According to GGA-PBE, a (001)-oriented surface of C11b WSi2 (3.9 Å thick film) has a near-Fermi-level density of states (DOS, window half-width ≈ 0.2 eV) of 1.097 states/eV per atom.

At the r²SCAN level, Heusler LiPd2Ga [Fm-3m] shows a near-Fermi-level density of states (DOS, window half-width ≈ 0.2 eV) of 0.419 states/eV per atom and an average electron speed at the Fermi level of 6.658 10⁵ m/s.

According to PBE+rVV10L, a (0001) film of Ag (about 14 Å thick, with In for the outermost Ag) has a near-Fermi-level density of states (DOS, window half-width ≈ 0.2 eV) of 0.330 states/eV per atom.

At the GGA-PBEsol level, Ru2CuAl6 [C2/m] shows a near-Fermi-level density of states (DOS, window half-width ≈ 0.2 eV) of 0.212 states/eV per atom.

At the optB88-vdW level, a (001)-oriented surface of cubic ZnSb2 [Pa-3] (6.6 Å thick film) (remark: doubtful) shows a near-Fermi-level density of states (DOS, window half-width ≈ 0.2 eV) of 0.310 states/eV per atom.

According to r²SCAN, the (010) surface of ZrNb2CN2 [Immm] (9.0 Å film) (remark: doubtful: the k-mesh, or the interpolation on it, may be too coarse) has a near-Fermi-level density of states (DOS, window half-width ≈ 0.2 eV) of 0.420 states/eV per atom.

According to GGA-PBE, the (11-20) surface of NiCoSi4 [R-3m] (7.6 Å film) (remark: doubtful) has a near-Fermi-level density of states (DOS, window half-width ≈ 0.2 eV) of 0.403 states/eV per atom.

Measurements on Fe3Pt (Pm-3m) find an ordered moment of 2.7 μB (for Fe). According to WC, L12 Fe3Pt has a near-Fermi-level density of states (DOS, window half-width ≈ 0.2 eV) of 1.199 states/eV per atom, a degree of spin polarisation around E_F of -27.67 % and a maximum spin magnetic moment on a single atom of 2.529 μB.

According to rVV10, an isolated sheet of orthorhombic ScNbSe2Te2 [Pmn2_1] (thickness of 2 layers) (remark: doubtful) has a near-Fermi-level density of states (DOS, window half-width ≈ 0.2 eV) of 0.355 states/eV per atom.

At the GGA-PBE level, a (100)-oriented surface of orthorhombic Hf2GaSi [Pmn2_1] (5.6 Å thick film) shows a near-Fermi-level density of states (DOS, window half-width ≈ 0.2 eV) of 0.739 states/eV per atom.

At the BLYP level, a (010)-oriented surface of orthorhombic Zr3WRu2Si3 [Amm2] (17.8 Å thick film) shows a near-Fermi-level density of states (DOS, window half-width ≈ 0.2 eV) of 0.543 states/eV per atom.

According to vdW-DF-C09, a (100)-oriented surface of orthorhombic CoNiSi2 [Pmn2_1] (6.3 Å thick film) has a near-Fermi-level density of states (DOS, window half-width ≈ 0.2 eV) of 0.517 states/eV per atom.

At the GGA-PBEsol level, a (110) film of TaC (about 8 Å thick, with Nb for the outermost Ta) (remark: doubtful) shows a near-Fermi-level density of states (DOS, window half-width ≈ 0.2 eV) of 0.478 states/eV per atom.

According to DFT-LDA, monoclinic HfTi2 [C2/m] has a near-Fermi-level density of states (DOS, window half-width ≈ 0.2 eV) of 1.133 states/eV per atom.

At the GGA-PBEsol level, the (001) surface of MnP-type PtGe [Pnma] (6.1 Å film) shows a near-Fermi-level density of states (DOS, window half-width ≈ 0.2 eV) of 0.430 states/eV per atom.

At the WC level, ZrN [P63/mmc] shows a near-Fermi-level density of states (DOS, window half-width ≈ 0.2 eV) of 0.370 states/eV per atom and an average electron speed at the Fermi level of 4.643 10⁵ m/s.

According to GGA-PBEsol, a (100)-oriented surface of D022 NbPd3 (7.9 Å thick film) has a near-Fermi-level density of states (DOS, window half-width ≈ 0.2 eV) of 0.945 states/eV per atom.

At the DFT-LDA level, the (001) surface of K [Im-3m] (10.4 Å film) (remark: doubtful) shows a near-Fermi-level density of states (DOS, window half-width ≈ 0.2 eV) of 0.829 states/eV per atom.

According to GGA-PBE, a (100)-oriented surface of monoclinic NbReSi4 [C2/m] (15.8 Å thick film) has a near-Fermi-level density of states (DOS, window half-width ≈ 0.2 eV) of 0.389 states/eV per atom.

At the DFT-LDA level, a (10-10)-oriented surface of trigonal CoCu [P-3m1] (6.4 Å thick film) shows a near-Fermi-level density of states (DOS, window half-width ≈ 0.2 eV) of 0.810 states/eV per atom, a degree of spin polarisation around E_F of -59.84 % and a maximum spin magnetic moment on a single atom of 1.674 μB.

According to GGA-PBE, a (110) film of Rh (about 13 Å thick) has a near-Fermi-level density of states (DOS, window half-width ≈ 0.2 eV) of 1.487 states/eV per atom.

According to GGA-PBEsol, a (100)-oriented surface of orthorhombic FeCoB2 [Pmn2_1] (7.5 Å thick film) has a near-Fermi-level density of states (DOS, window half-width ≈ 0.2 eV) of 0.600 states/eV per atom, a degree of spin polarisation around E_F of -60.60 % and a maximum spin magnetic moment on a single atom of 1.893 μB.

At the GGA-PBEsol level, a (100)-oriented surface of tetragonal Ta2Ga3 [P4/m] (15.8 Å thick film) shows a near-Fermi-level density of states (DOS, window half-width ≈ 0.2 eV) of 0.480 states/eV per atom.

According to GGA-PBE, a (100)-oriented surface of rutile VO2 [P4_2/mnm] (11.4 Å thick film) (remark: doubtful) has a near-Fermi-level density of states (DOS, window half-width ≈ 0.2 eV) of 0.650 states/eV per atom.